Task: estimate the PBEsol result for Nb3Mo3C4 (space group P4mm) (+0.8% biaxial strain in the (001) plane).
Answer: D(E) averaged from about 0.2 eV below to about 0.2 eV above EF 0.466 states/eV per atom, E_strain 2.794 meV atom⁻¹ and mean biaxial stress (tension positive) 4.814 GPa

Task: estimate the MACE-MPA-0 (machine-learned potential) result for HfCoNiSi2 (space group Cccm).
Answer: heat of formation -0.76 eV per atom

Q: What does vdW-DF2 give for ScAl3N4 (space group Cm) (biaxial ε∥ = +2%, (100) plane) (remark: doubtful)?
A: The conduction-band effective mass is 0.95 m_0.

Task: estimate the PBE result for HfCrN2 (space group Imm2) (remark: doubtful).
Answer: D(E) averaged from about 0.2 eV below to about 0.2 eV above EF 0.277 states/eV per atom and spin polarization near the Fermi level -49.68 %

Task: estimate the SevenNet-0 (machine-learned potential) result for GaAl3O6 (space group Cm).
Answer: mean atomic volume 9.9 A^3/atom

Task: estimate the PBE+U result for Eu2Pd5Ge4 (space group Cmce).
Answer: net magnetization 1.30 μB per atom

Q: What does r2SCAN give for TiCo (space group Pm-3m)?
A: The bulk modulus B is 161 GPa.
Experiment gives it a bulk modulus of 154 GPa.

Q: What does PBEsol give for Cd2WC2 (space group Imm2)?
A: The mass density is 7.821 g/cm3, the nearest-neighbor distance averaged over all atoms is 2.153 Å, the unit-cell parameter a is 3.053 Å, the b is 8.326 Å, the lattice constant c is 7.227 Å and the average distance from the W site to its 4 nearest neighbors is 2.069 Å.

Q: What does PBEsol give for hcp nickel?
A: The energy relative to fcc is 27.92 meV atom⁻¹, the ν (Hill average) is 0.329, the longitudinal wave velocity of the polycrystalline aggregate is 6.047 km s⁻¹, the polycrystalline transverse sound velocity is 3.053 km s⁻¹ and the Debye characteristic temperature from elastic data is 466.8 K.
Measurements on Ni (Fm-3m) find a longitudinal speed of sound of 5.63 km/s (polycrystal, 293 K) and a transverse speed of sound of 2960 m/s, or 2.96 km/s (from measured elastic properties). Measurements on Ni (phase not stated) find a Poisson's ratio of 0.31 (polycrystal, 298 K, wrought, value given for metal and its alloys) and a Debye temperature of 450 K (low-temperature limit, approximate).

Task: estimate the PBE result for Ba2SrTi3O9 (space group Pmm2).
Answer: largest Ba–ligand distance in the first coordination shell 2.978 Å

Q: What does r2SCAN give for SrCo4CrO7 (space group Cmc2_1)?
A: The net magnetization is 0.16 μB per atom.

Q: What does PET-OMat-S (machine-learned potential) give for PbSi5 (space group C2/m) (+3% biaxial strain in the (010) plane, other dimensions held)?
A: The E_strain is 19.82 meV atom⁻¹ and the mean biaxial stress (tension positive) is 4.244 GPa.